Computed values

LiRh2Pb [Fm-3m, no. 225] was studied in DFT (PBEsol), where its volume per atom equals 15.1 A^3/atom.
Within r2SCAN meta-GGA, SnF3 [R-3, no. 148] is found to have a density of 4.29 g cm⁻³, an E_compound − E_competing phases of 29 meV/atom and an energy of cohesion of 4.05 eV/atom.
Within r2SCAN+rVV10, Hg2O [P3121] is found to have a density of 12.37 g cm⁻³, an E_compound − E_competing phases of 8 meV/atom and an energy of cohesion of 1.74 eV/atom.
ferroelectric CsH2PO4 was studied in r2SCAN meta-GGA, where its ion-clamped dielectric constant (r²SCAN) equals 2.37.
Within r2SCAN+D3, (HF)(NF3) [Cmc21] is found to have a magnetic moment of 0.00 μ_B/atom.
SbPoI [R3m, no. 160] was studied in HSE06+D3, where its E_compound − E_competing phases equals 14 meV/atom.
Hg3Se2Cl2 [P-4m2, no. 115] was studied in r2SCAN+rVV10, where its m_h* along the heaviest direction equals 12.47 m_0, its VB1–VB2 splitting at the VBM equals 0.00 eV, its smallest splitting between the lowest and next conduction bands near the conduction band minimum equals 2.54 eV, its minimum VB1–VB2 splitting over states near the VBM equals 0.00 eV and its average in-plane electron effective mass equals 0.05 m_0.
LaCuSb2 [P4/nmm, no. 129] (wavelength: 633, thickness: 10) was studied in PBEsol, for the best-conducting or the mean polarisation, where its lowest plasmon energy (best-conducting or mean polarization) equals 14.18 eV.
β-PtI2 [P21/c, no. 14] was studied in r2SCAN+D4, where its computed bandgap energy equals 0.88 eV.
Within r2SCAN, for the best-conducting or the mean polarisation, BaAlSiBi [I4/mmm, no. 139] (wavelength: 555, thickness: 10) (remark: above a zero of ε1 at 2.00 eV that is too damped to count) is found to have a lowest plasmon energy (best-conducting or mean polarization) of 11.86 eV.
Within DFT (PBEsol), Hf6PbBi [Pm-3, no. 200] is found to have a volume per atom of 21.7 A^3/atom.
Within HSE06 hybrid DFT, defect chalcopyrite CdAl2S4 [I-4, no. 82] is found to have a computed bandgap energy of 4.01 eV. In experiments on it, the band gap is 3.82 eV (single crystal, 295 K, transmittance and reflectance).
LaIrGe [I41md, no. 109] was studied in r2SCAN meta-GGA, where its Allen-Dynes logarithmic average frequency ω_ln calculated with the r2SCAN functional equals 8.9 meV and its r2SCAN product λ⟨ω²⟩ of EPC constant and mean square phonon frequency equals 51 meV².
Within r2SCAN+rVV10, (BrCl)2(BrF3) [Cm, no. 8] is found to have a density of 3.27 g cm⁻³ and an energy of cohesion of 1.72 eV/atom.
HgAlS2 [C2/m, no. 12] was studied in r2SCAN+rVV10, where its static dielectric constant κ equals 10.2.
Within r2SCAN+rVV10, from the Fermi surface, Cs2PdSn6 [P-62m, no. 189] is found to have an average plasma frequency of 2.93 eV.